cubic rhenium trioxide, under an applied pressure of 10 GPa; AM05 (remark: doubtful); DOS near E_F (about ±0.2 eV): 0.208 states/eV per atom
WMoS4 [P-6m2]; LDA; formation energy per atom: -1.1 eV atom⁻¹
Ge5SiP6 [Cm], +1.2% uniaxial strain along [100]; PET-OMAD-S+D3(BJ) (machine-learned potential); strain energy E_s: 0.395 meV atom⁻¹; uniaxial stress σ (positive in tension): 0.578 GPa
GaAlP2 [P3m1]; PET-MAD-S 1.6 (machine-learned potential); Voigt–Reuss–Hill shear modulus: 48.98 GPa; VRH Young's modulus: 122.2 GPa; stiffness matrix element C11: 151.7 GPa; stiffness matrix element C12: 52.72 GPa; stiffness matrix element C13: 34.89 GPa; stiffness matrix element C33: 178.7 GPa
Mg2HfSnO6 [P4/mmm]; WC; calculated E_g: 0.9 eV
Ta4TiS10, ultrathin sheet; PBEsol; WF: 6.0 eV
bcc antimony; vdW-DF (remark: doubtful); energy relative to the R-3m phase: 253.0 meV atom⁻¹
Mg3Bi2S2Cl8 [C2/m]; r²SCAN+D3(BJ); electron effective mass: 0.95 m_0
Y2NbTe2S [P-3m1]; SCAN; calculated E_g: 0.0 eV
aluminum (Al); PET-MAD-S 1.6 (machine-learned potential); Voigt–Reuss–Hill shear modulus: 31.25 GPa; VRH Young's modulus: 83.35 GPa; energy relative to the P63/mmc phase: -23.85 meV atom⁻¹; isotropic Poisson ratio (VRH): 0.334; longitudinal sound velocity v_l (polycrystalline): 6.669 km/s; shear sound speed (polycrystalline): 3.334 km/s; vs experimental value: shear modulus 26.2 GPa (fcc, 99.996 mass% purity), Young's modulus 72 GPa (pure, soft), Poisson's ratio 0.34 (bulk), longitudinal speed of sound 6320 m/s (acoustic wave velocities), transverse speed of sound 3.04 km/s (298 K)
HfCo2 [Fd-3m]; r2SCAN (remark: doubtful); atomic volume: 14 Å³/atom; vs experimental value: volume 13.68 Å³/atom (diffraction)
cubic STO, under uniaxial strain of +2% in the [110] direction; PBEsol (remark: without LO-TO splitting); ω_max(Γ): 534 cm^-1; vs experimental value: unstrained SrTiO3 (cubic perovskite, Pm-3m): highest zone-centre phonon 546 cm⁻¹ (earlier experimental reports)
TiWC [P3m1]; r2SCAN; lowest ω_opt(Γ) (< 0 if imaginary): 179.1 cm^-1
TiCrN2 [R-3m]; PBEsol; DOS near E_F (about ±0.2 eV): 0.309 states/eV per atom; Fermi-surface average of v_F: 4.952 10⁵ m/s; spin polarisation near the Fermi level: -38.69 %; maximum local spin moment: 2.184 μB
Al5As4Sb [I-4m2], +1% isotropic strain within the (001) plane; PBEsol (remark: without LO-TO splitting); ω_max(Γ): 367 cm^-1
W6Fe6C [Fd-3m]; PBE; lattice constant a: 10.90 angstrom; vs experimental value: a = 10.934 Å